Simulation summary

At the r2SCAN level, tetragonal Sc2Sb (space group P4/nmm, tetragonal) shows a volume per atom of 23.2 Å³ per atom. Measurements on it find a volume of 23.09 Å³/atom (293 K, diffraction).
According to r2SCAN, orthorhombic V5AlC2 (space group Cmcm, orthorhombic) (no spin) has a volume per atom of 11.7 Å³ per atom.
According to HSE06, calcite-type iron borate has a volume per atom of 8.9 Å³ per atom. Experiment gives FeBO3 (R-3c) a volume of 8.95 Å³/atom (diffraction).
At the r2SCAN level, tetragonal La8Hf15CoIr16 (space group P-4m2, tetragonal) shows a volume per atom of 22.1 Å³ per atom.
At the r²SCAN+rVV10 level, orthorhombic Y7Cu2Te2 (space group Imm2, orthorhombic) shows a volume per atom of 26.9 Å³ per atom.
At the r2SCAN level, Ti5Al11 (space group P4mm) shows a volume per atom of 15.7 Å³ per atom.
At the r2SCAN level, orthorhombic LaNi5Ge3 (space group Cmcm, orthorhombic) shows a volume per atom of 14.9 Å³ per atom.
At the r²SCAN+rVV10 level, trigonal Mg2Al2Se5 (space group P-3m1, trigonal) shows a volume per atom of 23.1 Å³ per atom.
At the r2SCAN level, hexagonal sodium carbonate shows a volume per atom of 12.0 Å³ per atom. In the lab, Na2CO3 (C2/m) shows a volume of 11.52 Å³/atom (diffraction).
According to HSEsol, cubic MgGe26Te27 (space group Fm-3m, cubic) has a volume per atom of 25.7 Å³ per atom.
At the PBEsol level, cubic BaRuGa3 (space group Pm-3m, cubic) shows a volume per atom of 22.1 Å³ per atom.
According to r²SCAN+rVV10, LaP7 (space group P21/c) has a volume per atom of 20.4 Å³ per atom.
According to r2SCAN, tetragonal LaMgGa3 (space group I-4m2, tetragonal) has a volume per atom of 21.2 Å³ per atom.
At the r2SCAN level, Zr8GeSi7 (space group P-1) shows a volume per atom of 17.8 Å³ per atom.
At the r2SCAN level, orthorhombic MgZnO2 (space group Pmc2_1, orthorhombic) shows a volume per atom of 11.8 Å³ per atom.
According to r2SCAN, hexagonal Ba3CoN3 (space group P6_3/m, hexagonal) has a volume per atom of 22.8 Å³ per atom.
According to HSE06+D3, cubic In7GaAs8 (space group F-43m, cubic) has a volume per atom of 26.6 Å³ per atom.
At the r²SCAN+rVV10 level, orthorhombic Y4InTe3 (space group Cmmm, orthorhombic) shows a volume per atom of 29.4 Å³ per atom.
At the r2SCAN level, Cu2Ga2TeS3 (space group C2) shows a volume per atom of 20.6 Å³ per atom.
At the r2SCAN level, LiPt2 (space group Fd-3m) shows a volume per atom of 16.7 Å³ per atom. In experiments on LiPt2 (Fd-3m), the volume is 18.29 Å³/atom (diffraction).
According to r2SCAN, orthorhombic Nd2TcN3 (space group Immm, orthorhombic) has a volume per atom of 14.7 Å³ per atom.
According to r2SCAN, orthorhombic YPd4 (space group Imma, orthorhombic) has a volume per atom of 17.0 Å³ per atom.
According to r2SCAN, tetragonal yttrium disilicide has a volume per atom of 19.2 Å³ per atom. As measured, YSi2 (P6/mmm) has a volume of 17.53 Å³/atom (diffraction).
At the r²SCAN+rVV10 level, monoclinic tetraphosphorus tetrasulfide (space group P2_1/c, monoclinic) shows a volume per atom of 23.0 Å³ per atom. In experiments on P4S4 (C2/c), the volume is 23.57 Å³/atom (diffraction).